orthorhombic Mg4SSeTe2 (Amm2, No. 38) | PBEsol | hole effective mass (harmonic mean over directions) 0.443 m0 | ΔE vs. Pmm2 order 4.665 meV/atom
hexagonal KMo2AgC2 (P-6m2, No. 187) | SevenNet-l3i5 (machine-learned potential) | volume 16 Å³/atom
double perovskite LiLa2RuO6, +0.75% uniaxial strain along [010] | MACE-MPA-0 (machine-learned potential) (remark: not the ground state) | strain energy per atom 0.154 meV/atom | longitudinal stress in uniaxial tension (+) or compression (−) 0.503 GPa
Ca2CuO2Br2, isolated sheet, +1.6% biaxial strain in its plane | LDA | work function φ 5.7 eV
rhombohedral rubidium hexafluoroantimonate (RbSbF6) (R-3, No. 148), on the lattice of CsSbF6 | PBEsol | frequency of the lowest Γ-point optical mode (negative values denote imaginary frequencies) 32.84 cm^-1
Ga2Se2Te, isolated sheet | r2SCAN | work function φ 5.4 eV
cubic boron phosphide | GW (G0W0 from PBEsol) | computed min. direct gap 4.314 eV; vs experiment: BP (F-43m): smallest direct gap 4.25 eV (film, photo- and electroreflectance)
Ga3InN4 (P-43m) | PBEsol | elastic constant C44 125.3 GPa | polycrystalline Poisson's ratio ν (Hill average) 0.282 | H_V (empirical estimate) 13.22 GPa | polycrystalline longitudinal sound velocity 6.709 km/s | transverse acoustic velocity v_T in polycrystalline form 3.698 km/s | Debye characteristic temperature from elastic data 531.2 K